Simulation summary

monoclinic SnTi2Sr2O8 (C2/m) by GGA-PBEsol (remark: doubtful) -> hole mass (harmonic mean over directions) 1.733 m_e
cubic H8N2ClF (F-43m) by WC -> hole mass (harmonic mean over directions) 1.699 m_e
CdSiP2 (I-42d), +1.5% biaxial strain in the (001) plane by DFT-LDA -> hole mass (harmonic mean over directions) 0.247 m_e [lab value: unstrained CdSiP2 (chalcopyrite, I-42d): hole mass 0.7 m_e]
2H-WSe2 (P63/mmc), +3.38% shear strain between [1-100] and [11-20] by mTASK -> hole mass (harmonic mean over directions) 0.801 m_e, median energy of the optical transitions 4.759 eV [lab value: WSe2 (monolayer, P63/mmc): hole mass 0.45 m_e (monolayer, temperature dependence of Shubnikov-de Haas oscillation amplitude)]
monoclinic CdClI (P21/m), +3.6% uniaxial strain along [001], other dimensions held by rev-vdW-DF2 (remark: doubtful) -> hole mass (harmonic mean over directions) 0.706 m_e
trigonal AlAsSiS (P3m1), -1% biaxial strain in the (0001) plane by LAK -> hole mass (harmonic mean over directions) 0.600 m_e, median energy of the optical transitions 5.586 eV
tetragonal CO2 (P42/mnm) by r2SCAN+D3(BJ) (remark: doubtful) -> hole mass (harmonic mean over directions) 3.412 m_e
tetragonal ordered Mg0.2Zn0.8S0.2Te0.8 (I-4m2), +4.5% uniaxial strain along [110] by GGA-PBEsol -> hole mass (harmonic mean over directions) 0.236 m_e, energy relative to the unstrained cell 6.728 meV/atom, uniaxial stress, positive in tension 1.901 GPa
rhombohedral GaCuSi2O6 (R3) by TASK (remark: doubtful) -> hole mass (harmonic mean over directions) 4.970 m_e
monoclinic SiF4 (C2/c) by r²SCAN (remark: doubtful) -> hole mass (harmonic mean over directions) 6.789 m_e
NbIrSi (F-43m) by GGA-PBEsol -> hole mass (harmonic mean over directions) 0.372 m_e, shear modulus (Hill average) 87.11 GPa, Young's modulus (Hill average) 230.7 GPa, elastic constant C11 306.2 GPa, elastic constant C12 175.3 GPa
trigonal PbZr2SrBa2O9 (P-3m1) by GGA-PBEsol (remark: doubtful) -> hole mass (harmonic mean over directions) 1.209 m_e
orthorhombic AlGa2PAs2 (Imm2) by r²SCAN -> hole mass (harmonic mean over directions) 0.207 m_e
trigonal HfInNaF6 (P312), +3% biaxial strain in the (10-10) plane, other dimensions held by r²SCAN -> hole mass (harmonic mean over directions) 1.862 m_e, energy relative to the unstrained cell 2.992 meV/atom, mean in-plane stress, positive in tension 1.319 GPa
tetragonal Al2CuPSe2 (I-4m2) by r²SCAN -> hole mass (harmonic mean over directions) 0.547 m_e
rhombohedral SnSi5C6 (R3), -3% uniaxial strain along [0001] by r2SCAN+rVV10 -> hole mass (harmonic mean over directions) 0.703 m_e
monoclinic Lu4Y3GdO12 (Pm) by GGA-PBEsol -> hole mass (harmonic mean over directions) 0.967 m_e, largest spin moment on one atom 6.845 μB
monoclinic Zn2MgCd3Se5Te (Cm), +0.75% shear strain between [100] and [010] by GGA-PBEsol -> hole mass (harmonic mean over directions) 0.216 m_e, energy relative to the unstrained cell 0.065 meV/atom, shear stress 0.102 GPa
tetragonal Nb2CaLi2O7 (I4/mmm) by r²SCAN -> hole mass (harmonic mean over directions) 1.717 m_e
monoclinic Al2GaBN4 (P2/m) by GGA-PBEsol -> hole mass (harmonic mean over directions) 0.648 m_e
rhombohedral ordered In0.25Ga0.75P0.75As0.25 (R3m) by GGA-PBEsol -> hole mass (harmonic mean over directions) 0.152 m_e
rhombohedral MnGeF4 (R-3m) by rVV10 (remark: doubtful) -> hole mass (harmonic mean over directions) 3.543 m_e
monoclinic InTlP2S6 (P21) by r²SCAN -> hole mass (harmonic mean over directions) 1.402 m_e
chalcopyrite ZnSiAs2, +1.2% uniaxial strain along [001] by GGA-PBEsol -> hole mass (harmonic mean over directions) 0.170 m_e, energy relative to the unstrained cell 0.716 meV/atom, uniaxial stress, positive in tension 0.942 GPa